Calculated properties

We ran LDA on carbon substituting for nitrogen (next to 2 In and 4 Sc) in Sc3InN4 (I4/mmm, tetragonal) (dopant: C, 12.5%) (remark: doubtful) and found that its total magnetic moment per cell is 0.163 μB and its largest local spin magnetic moment μ_spin is 0.076 μB.

When Ca6PdBi2 (P-62m, hexagonal) is calculated with PET-OMat-S (machine-learned potential) (remark: without LO-TO splitting), the highest Γ-point phonon frequency is 209 cm^-1.

When a (001)-oriented film of NbIr (thickness ≈ 10 Å, Ta substituted for the outermost Nb) is calculated with PBEsol, the N(E) within ~0.2 eV of E_F is 0.808 states/eV per atom.

We ran HSE06 on a (10-10) film of Fe2Ge (about 11 Å thick, with Co for the outermost Fe) and found that its calculated E_gap is 0.00 eV.

We ran LDA on yttrium substituting for silver in chalcopyrite AgGaS2 (1 of 16 replaced) (remark: doubtful: it includes the strain energy of another functional's geometry) and found that its substitution energy E_sub is -0.82 eV.

When stannite Cu2CdGeSe4 (I-42m, tetragonal) is calculated with r2SCAN0 (remark: doubtful), the calculated largest gap near E_F is 1.681 eV. In the lab, Cu2CdGeSe4 (I-42m) shows a band gap of 1.14 eV (powder, external quantum efficiency edge).

When I substituting for Se (site 4 of 7) in NbW3Se7Te (P3m1) (1 in 21) is calculated with GFN1-xTB (tight binding), the N(E) within ~0.4 eV of E_F is 0.320 states/eV per atom.

We ran HSE06 on TaNb2CrN2 (P4/nmm, tetragonal) and found that its N(E) within ~0.4 eV of E_F is 0.382 states/eV per atom.